First-principles data

Compound; Space group; System; experiment; Functional; Result
t-HfO2; -; -1.6% uniaxial strain along [110]; unstrained HfO2 (monoclinic, P21/c): smallest direct gap 5.61 eV (powder, 300 K, diffuse reflectance); HSE12; computed E_g^dir 6.860 eV
Y4Hf3Ge3O18; Cm, No. 8; -; -; r2SCAN0; computed E_g^dir 6.731 eV
AuSbTe; C2/c, No. 15; -; -; optB88-vdW; computed E_g^dir 0.592 eV
Ba2HfS4; Pbam; -; -; DD-RSH-CAM; computed E_g^dir 2.745 eV
C13H9NSe; P2_12_12_1, No. 19; at 4 GPa; -; HISS; computed E_g^dir 3.187 eV
Ga2Al4P3Sb3; P-4m2; -1.2% biaxial strain in the (001) plane; -; hybrid DFT (HSE06); "computed E_g^dir 1.143 eV; m_h* (harmonic average over directions) 0.220 m_0; energy difference ΔE with respect to the unstrained lattice 2.757 meV per atom; average in-plane normal stress (+ tensile, − compressive) -1.425 GPa"
BaScCuSe3; Cmcm, No. 63; -3% uniaxial strain along [100]; -; hybrid DFT (HSE06); computed E_g^dir 1.593 eV
LaLuO3; P3m1, No. 156; +1.5% uniaxial strain along [11-20]; unstrained LaLuO3 (perovskite, Pnma): optical gap 5.6 eV; HSE06@PBE; computed E_g^dir 6.263 eV
rock-salt ZnO; Fm-3m, No. 225; -0.75% uniaxial strain along [001]; unstrained ZnO (P63mc): band gap 3.37 eV (powder, 10 K, photoluminescence); WC; computed E_g^dir 2.239 eV
Mg2Pb5S5Se2; Cm, No. 8; -2% uniaxial strain along [010]; -; GW (G₀W₀@PBEsol); computed E_g^dir 1.072 eV
MgSc2GeN4; I-42m, No. 121; -; -; hybrid DFT (HSE06); computed E_g^dir 4.369 eV
Ag2GeSTe2; Cmc2_1, No. 36; -1.6% uniaxial strain along [100]; -; hybrid DFT (HSE06); "computed E_g^dir 0.868 eV; median ħω of optical transitions 3.685 eV"
Bi3SbSe2Te4; Pm, No. 6; +2% biaxial strain in the (010) plane; -; GW (G₀W₀@r2SCAN); computed E_g^dir 0.709 eV
HfSn2S4Se2; P-3m1, No. 164; -; -; HSE06+D3(BJ); "computed E_g^dir 2.041 eV; median ħω of optical transitions 5.833 eV"
MgSc2O4; Cmce; on the lattice of MgLu2O4; -; hybrid DFT (HSE06); computed E_g^dir 4.889 eV
C6H4S4; P2_1/c, No. 14; at 1.5 GPa; -; r2SCAN+D3(BJ); computed E_g^dir 1.226 eV